Computed values

Calculations on orthorhombic ordered Zr0.5Ti0.5Si2 (Pmmn) (+3% biaxial strain in the (010) plane) with DFT-LDA yield a mean atomic volume of 15.6 Å^3/atom.
Calculations on trigonal LaY2AlO6 (P3m1) with r2SCAN meta-GGA yield a mean atomic volume of 13.1 Å^3/atom.
Calculations on hexagonal La2O3 (-0.5% biaxial strain in the (0001) plane) with DFT (PBE) yield a mean atomic volume of 16.5 Å^3/atom. Measurements on unstrained La2O3 (Ia-3) find a volume of 18.62 Å³/atom (diffraction).
With PET-OMAD-S (machine-learned potential), we obtain for tetragonal CsGaCuAs2 (P-4m2) a mean atomic volume of 26.8 Å^3/atom.
Calculations on GeSiO4 (Cmmm) (-2% uniaxial strain along [100]) with revPBE+D3(BJ) yield a mean atomic volume of 8.6 Å^3/atom.
With GFN1-xTB (tight binding), we obtain for open-framework Si (Si24) (Cmcm) (-3% biaxial strain in the (100) plane) a mean atomic volume of 22.9 Å^3/atom. As measured, unstrained Si (Fd-3m) has a volume of 20.02 Å³/atom (298 K, diffraction).
With PET-MAD-S 1.6 (machine-learned potential), we obtain for trigonal Ga6P5As (P3m1) a mean atomic volume of 20.6 Å^3/atom.
Calculations on cubic RbNiF3 (Pm-3m) with DFT-LDA yield a mean atomic volume of 12.4 Å^3/atom. In experiments on RbNiF3 (P63/mmc), the volume is 14.10 Å³/atom (diffraction).